| Formula | Space group | System | Method | Remark | Result | measured |
|---|---|---|---|---|---|---|
| ordered Cd0.5Zn0.5S | P3m1 | biaxially strained by -2% in the (11-20) plane | HSE06@PBE | - | calculated band gap 2.5 eV | - |
| zinc-blende CuCl | F-43m | started as zinc blende | GW (G₀W₀@PBE) | - | calculated band gap 1.7 eV | band gap = 3.4 eV |
| Au8In3Bi | P-6m2 | - | r²SCAN | - | volume 20 Å³/atom | - |
| ordered GeZr0.5Ti0.5O3 | P4/mmm | under an applied pressure of 4 GPa | PBE | - | volume 13 Å³/atom | - |
| PtRu5 | P-3m1 | - | MACE-MPA-0 (machine-learned potential) | - | volume 14 Å³/atom | - |
| Ga2Al5P2As5 | R3m | - | PBE | - | energy of formation -0.5 eV/atom | - |
| bismuth | Pmma | - | LDA | doubtful | density of states within about 0.4 eV of the Fermi level 0.537 states/eV per atom | - |
| TaNb4CN4 | Amm2 | - | r²SCAN | - | energy of formation -1.2 eV/atom | - |
| FeRhPdAl | Pmmm | - | PBEsol | not the ground state | volume 13 Å³/atom | - |
| Ca6BiSiN2 | Fm-3m | - | r²SCAN | - | lowest optical phonon at the zone centre (negative if imaginary) 63.19 cm⁻¹ | - |
| niobium disulfide | - | two-dimensional crystal, fixed VS2 cell | LDA | - | density of states within about 0.2 eV of the Fermi level 0.810 states/eV per atom | - |
| Ti2MoN3 | P-3m1 | - | MACE-MPA-0 (machine-learned potential) | - | energy of formation -1.2 eV/atom | - |